Simulation summary

Compound  Space group  System  Functional  Remark  Result  lab value
HfNb2Te6  C2/m  -  rev-vdW-DF2  -  energy of formation -0.55 eV/atom  -
MoMnAs  -  (110)-oriented slab, about 8 Å thick (on the ordered crystal's own axes), with Cr for the outermost Mn  PBEsol+DMFT  -  calculated band gap 0.00 eV  -
PdAu3  P63/mmc  (0001) surface plane, 9.4 Å film  DFT (r2SCAN)  -  surface energy 1.05 J/m2  -
Pd6BBi2  Fm-3m  (111) surface plane, 19.3 Å film  vdW-DF2  -  work function 4.85 eV  -
Bi5SbSe3Te6  Cm  -  PET-OMAD-S+D3(BJ) (machine-learned potential)  -  shear modulus (Hill average) 19.71 GPa; Young's modulus (Hill average) 51.40 GPa; Poisson's ratio (Hill average) 0.304  -
NaOsO3  Pnma  (100) surface plane, 8.0 Å film  DFT (r2SCAN)  -  surface energy 1.36 J/m2  -
Ru2PtNiAl4  R-3m  (11-20) surface plane, 8.4 Å film  DFT (r2SCAN)  doubtful  density of states within about 0.2 eV of the Fermi level 0.438 states/eV per atom  -
NbPd6Zn  P4/mmm  neutral Nb on the Zn site, 32-atom cell  DFT (PBEsol)  -  density of states within about 0.4 eV of the Fermi level 0.319 states/eV per atom  -
Mg4Pt5Al  P4/mmm  (101) surface plane, 8.6 Å film  r2SCAN+SOC  -  calculated band gap 0.00 eV  -
TiRu3Al2  Cmmm  (010) surface plane, 6.3 Å film  PET-MAD-S 1.6 (machine-learned potential)  -  surface energy 2.33 J/m2  -
Al3Ga3P5As  P1  -  r2SCAN+D3(BJ)-ATM  -  energy of formation -0.60 eV/atom  -
Li2AgAsSe2S2  Fmm2  -  PET-MAD-S 1.6 (machine-learned potential)  -  bulk modulus 36 GPa  -
Sc6Si2C  Fm-3m  substitutional Hf impurity at the Sc site, 1 in 24  DFT (r2SCAN)  -  substitution energy 0.42 eV  -
BaPt4B4  I4/m  substitutional Ga impurity at the B site, 1 in 12  r2SCAN+SOC  doubtful: it includes the strain energy of another functional's geometry  substitution energy 0.10 eV  -
YNbN2O  Pmc21  (010) surface plane, 6.2 Å film  DFT (r2SCAN)  -  electron affinity 3.64 eV  -
RbScHgBr6  P312  neutral H interstitial, 27-atom cell  DFT (r2SCAN)  doubtful: a missing or small moment may come from starting with too little spin, or none  calculated widest gap near the Fermi level 1.943 eV; calculated gap between filled and empty levels 0.000 eV  -
Cu3Ga3SiSe8  P-4  substitutional Ag impurity at the Cu site (site 2 of 2), 1 in 6  BEEF-vdW  -  calculated widest gap near the Fermi level 0.914 eV; calculated gap between filled and empty levels 0.914 eV  -
fcc Ni  -  substitutional In, 1 in 27  PET-OMat-S (machine-learned potential)  -  substitution energy 0.38 eV  -
Ag2SiTe3  Cmc21  -  DFT (PBEsol)  -  volume 29.4 Å³/atom  -
ordered PtCoSi0.5Ge0.5  P4mm  substitutional Ga impurity at the Si site, 1 in 4  mBEEF  -  density of states within about 0.4 eV of the Fermi level 0.445 states/eV per atom; spin polarisation near the Fermi level -54.91 %; net spin moment of the cell 8.16 μB; largest spin moment on one atom 1.468 μB  -
Ti2PtPdGa2  P-6m2  substitutional Al impurity at the Ga site (next to 3 Pd, 2 Pt and 6 Ti), 1 in 12  r2SCAN+SOC  -  density of states within about 0.4 eV of the Fermi level 0.636 states/eV per atom  -
Ag3Ni3TeO8  C2/m  neutral O vacancy (next to 2 Ni and 1 Te), 30-atom cell  DFT (r2SCAN)  -  mean outward shift of the defect site's first shell of neighbours 0.013 Å; largest shift of a host atom 0.229 Å  -
Sc4Rh2PtGa  R-3m  substitutional Al impurity at the Ga site, 1 in 4  r2SCAN+SOC  -  density of states within about 0.4 eV of the Fermi level 0.513 states/eV per atom  -
K2HN3C3O3  Cmcm  -  PBEsol+SOC  -  calculated widest gap near the Fermi level 4.500 eV; calculated gap between filled and empty levels 4.500 eV  optical gap = 4.94 eV (UV absorption cut-off edge)
Ge2Si5  C2/m  (001) surface, 17.6 Å film, hydrogen-capped  LAK  -  electron affinity 3.39 eV  -
CaFeSbO5  C2/c  neutral Fe vacancy, 32-atom cell, from the pure elements  DFT (r2SCAN)  -  defect formation energy 7.79 eV  -
In7P2As2Sb3  I-4m2  neutral As interstitial, 28-atom cell, from the pure elements  hybrid DFT (HSE06)  doubtful: it includes the strain energy of another functional's geometry  defect formation energy 2.46 eV  -
PtPd2Ni9  P4/mmm  substitutional Ga impurity at the Pt site, 1 in 4  r2SCAN+rVV10  -  density of states within about 0.4 eV of the Fermi level 1.078 states/eV per atom; spin polarisation near the Fermi level -72.09 %; net spin moment of the cell 31.19 μB; largest spin moment on one atom 0.875 μB  -
MgFe4Rh5  P4/mmm  (110) surface plane, 6.3 Å film  DFT (PBEsol)  -  mean distance to the nearest neighbour 2.517 Å; distance between the film's outermost nuclei 4.675 Å; shortest distance between two atoms 2.422 Å  -
Ba2UMnS4O2  I4/mmm  -  PBEsol+SOC  doubtful: the gap is so narrow that the bands may be inverted  hole mass (harmonic mean over directions) 2.543 m_e  -
Hf4CN  I41md  (100) surface plane, 7.5 Å film  hybrid DFT (HSE06)  doubtful: it includes the strain energy of another functional's geometry  surface energy 2.44 J/m2  -
ScRh4  I4/m  -  SCAN+rVV10  doubtful: it includes the strain energy of another functional's geometry  energy of formation -0.46 eV/atom  -